Simulation summary

The (0001) surface of lonsdaleite (C) [P63/mmc] (14.6 Å film, hydrogen-capped) was studied in HSE06@PBE, where its ionization potential equals 3.7 eV.

Within r2SCAN meta-GGA, Zr₃C₂ [No. 160] (remark: doubtful: the average over energy may be far from the value at the Fermi level itself, and can even change the other way) is found to have a density of states within about 0.4 eV of the Fermi level of 0.393 states/eV per atom.

The (010) surface of TaW [Cmmm] (6.9 Å film) was studied in DFT (PBEsol), where its density of states within about 0.2 eV of the Fermi level equals 0.865 states/eV per atom.

Fe incorporated on the Ni sublattice (next to 6 Co and 6 Ni) in IrCo₂Ni [No. 156] (doped with 25% iron) was studied in DFT (PBEsol), where its lattice constant a equals 2.584 Å, its lattice constant c equals 16.14 Å, its mean distance from the doped site to its 12 nearest neighbours equals 2.523 Å and its change in volume per atom equals 0.206 %.

Within DFT (PBEsol), Bi incorporated on the Te sublattice in ordered SnS₁.₅Te₀.₅ [No. 166] (1 of 4 replaced) (remark: doubtful: the moment doesn't fit the electron count, so bands are partly filled on this k-mesh) is found to have a theoretical gap between filled and empty levels of 0.000 eV.

Within rev-vdW-DF2, a neutral Mo-on-S antisite (next to 3 Mo) in TaMoS4 [P-6m2] (24-atom cell) is found to have a mean outward shift of the defect site's first shell of neighbours of -0.159 Å and a largest shift of a host atom of 0.282 Å.

VMoN₂ [No. 164] was studied in DFT (PBE), where its density of states within about 0.2 eV of the Fermi level equals 0.470 states/eV per atom and its mean Fermi velocity equals 4.948 10⁵ m/s.

Within DFT (PBEsol), Sn3GeO8 [P2/m] is found to have a mean distance from Sn to its 6 nearest neighbours of 2.060 Å.

The (10-11) surface of Li6TeO6 [R-3] (15.0 Å film) was studied in DFT (PBE), where its mean distance to the nearest neighbour equals 1.928 Å, its distance between the film's outermost nuclei equals 13.62 Å and its shortest distance between two atoms equals 1.852 Å.

Within EAM (force field), a (0 1 0)-oriented ordered W₀.₅Mo₀.₅ surface [No. 65] (film thickness 4.4 Å) is found to have a surface energy of 2.4 J/m².

a (101̄1)-oriented NiFe surface [No. 166] (film thickness 8.5 Å) was studied in r2SCAN meta-GGA, where its net moment equals 1.8 μB per atom.

Within MS2, Sb incorporated on the Se sublattice in ordered Hg₀.₅Zn₀.₅S₀.₅Se₀.₅ [No. 156] (1 of 9 replaced) (remark: doubtful: the moment doesn't fit the electron count, so bands are partly filled on this k-mesh) is found to have a theoretical widest gap near the Fermi level of 0.250 eV and a theoretical gap between filled and empty levels of 0.000 eV.

Ga substituting for Si in CaMnSi [P4/nmm] (1 in 8) was studied in DFT (PBE), where its substitution energy equals 0.8 eV.

zinc-blende indium nitride was studied in PET-MAD-S 1.6 (machine-learned potential), where its volume equals 16 Å³ per atom. When InN (P63mc) is measured, the volume is 15.39 Å³/atom (diffraction).

GST124 [No. 160] was studied in HSE06 hybrid DFT, where its theoretical band gap equals 0.4 eV.

Within r2SCAN+rVV10, a neutral Bi self-interstitial in demicheleite-(Cl) (bismuth sulfochloride) (24-atom supercell, referenced to the pure elements) (remark: doubtful: it includes the strain energy of another functional's geometry) is found to have a defect formation energy of 2.6 eV.

ordered Cd₀.₂Hg₀.₄Zn₀.₄Te [No. 8] was studied in DFT (PBE), where its mean electron mass equals 0.05 electron masses.

Within r2SCAN+D3(BJ)-ATM, a (1 1 0)-oriented Sc₃Y₂N₅ surface [No. 139] (film thickness 4.7 Å) is found to have an electron affinity of 2.3 eV.

Within AM05, Ge₁₅P [No. 166] (near pair) (remark: doubtful: it includes the strain energy of another functional's geometry) is found to have an interaction energy of the pair (negative for attraction) of -0.092 eV.

Within PET-OMat-S (machine-learned potential), Sn substituting for Sb in Cu2Sb [P4/nmm] (1 in 8) is found to have a substitution energy of 0.0 eV.

a (1 0 0)-oriented MoCoSi surface [No. 62] (film thickness 9.1 Å) was studied in DFT (PBE), where its surface energy equals 3.1 J/m².

Within PBE+D3(BJ), a (110)-cut slab of ordered Cd₀.₅Zn₀.₅Te (about 9 Å thick, with selenium in place of the outermost tellurium) is found to have an ionization potential of 5.4 eV.

Within PBEsol+D3, a (0001)-oriented Cu₃Sn surface [No. 194] (film thickness 10.8 Å) is found to have a density of states within about 0.2 eV of the Fermi level of 0.399 states/eV per atom.

a (1 0 0)-oriented ordered W₀.₅Mo₀.₅Si₂ surface [No. 12] (film thickness 7.8 Å) was studied in DFT (PBEsol), where its density of states within about 0.2 eV of the Fermi level equals 0.498 states/eV per atom.